- RbBr2 (I4/mmm): optB88-vdW E_form -1.6 eV per atom
- cubic platinum diarsenide (PtAs2) (Pa-3): SevenNet-l3i5 (machine-learned potential) E_form -0.5 eV per atom; vs experiment: formation enthalpy -175.7 kJ/mol (powder, 298 K, torsion effusion decomposition pressures)
- monoclinic Bi3ScAs4O16 (P2): DFT-PBEsol static dielectric constant κ 33
- rhombohedral Zn2Mg3S3Se2 (R3m): PET-OMat-S (machine-learned potential) lowest zone-center optical phonon frequency (negative if imaginary) 33.31 1/cm
- tetragonal AlCo2Ge (P4/mmm): SevenNet-0 (machine-learned potential) E_form -0.4 eV per atom
- Sn2SiS3Se3 (P3m1): HSE06+D3(BJ) calculated minimum direct band gap 1.742 eV, reciprocal of the direction-averaged inverse hole effective mass 0.546 m_e, VRH shear modulus G 27.63 GPa, aggregate Young's modulus Y (VRH) 68.53 GPa, elastic stiffness c11 144.2 GPa, elastic stiffness c12 42.31 GPa
- La2Si3 (Imm2): DFT-r2SCAN near-Fermi-level density of states (DOS, window half-width ≈ 0.2 eV) 0.342 states/eV per atom, intraband plasma frequency ω_p (isotropic average) 1.799 eV
- rhombohedral CdCaBr2 (R-3m): DFT-PBEsol elastic stiffness c44 -0.68 GPa
- rhombohedral Al2In2PAs3 (R3m): PET-OMAD-S (machine-learned potential) atomic volume 25 Å³/atom
- BiNbO4 (P-1): DFT-r2SCAN atomic volume 14 Å³/atom; vs experiment: volume 13.55 Å³/atom (diffraction)
- trigonal AlLiRb2F6 (P-3m1): DD-PBE0+SOC calculated minimum direct band gap 13.10 eV
- tetragonal In2AuTi (P4/mmm), -1.2% [001] uniaxial strain: PBEsol+DMFT calculated bandgap energy 0.0 eV
- tetragonal Ni3Sr2P4 (P-4m2): PET-OMat-S (machine-learned potential) atomic volume 17 Å³/atom
- tetragonal Rb4SSe (P4/mmm), -1% (001) biaxial strain: DFT-PBEsol (remark: without LO-TO splitting) highest-frequency Γ mode without LO–TO splitting 161 1/cm
- trigonal lanthanum sulfide (La2S3) (P-3m1): r²SCAN+D3(BJ) calculated bandgap energy 2.6 eV; vs experiment: La2S3 (phase not stated): band gap 2.91 eV
- K2Li2TiS4 (C222): DFT-HSE06 E_form -1.5 eV per atom
- Pb3Sn3S4Se2 (P3m1), +2% uniaxial strain along [0001], other dimensions held: DFT-HSE06 calculated bandgap energy 0.6 eV
- hexagonal Ba3B2Ti3O12 (P-62m), +1.6% (0001) biaxial strain: MGGAC calculated bandgap energy 2.9 eV
- CsKLi2Sn2S4 (Cm): DFT-HSE06 calculated bandgap energy 2.1 eV
- ScAlTa2O8 (P2/m): DFT-PBEsol lowest zone-center optical phonon frequency (negative if imaginary) 44.03 1/cm, mean high-frequency relative permittivity 4.991, n_avg (long-wavelength limit, mean over directions) 2.234
- orthorhombic Al4NAs3 (Amm2), +3% biaxial strain in (010), no Poisson relaxation: DFT-r2SCAN calculated bandgap energy 0.0 eV
- monoclinic TaNaOCl4 (C2), -0.8% (100) biaxial strain: rVV10 atomic volume 22 Å³/atom
- trigonal Ca2SrTe3 (P-3m1): PET-OMAD-S (machine-learned potential) VRH shear modulus G 23.54 GPa, aggregate Young's modulus Y (VRH) 57.69 GPa, elastic stiffness c11 63.80 GPa, elastic stiffness c12 16.52 GPa, elastic stiffness c13 23.82 GPa, elastic stiffness c33 59.18 GPa
- Fe2CoIr6 (P-31m), +1.5% biaxial strain in the (0001) plane: DFT-PBEsol lowest zone-center optical phonon frequency (negative if imaginary) 88.98 1/cm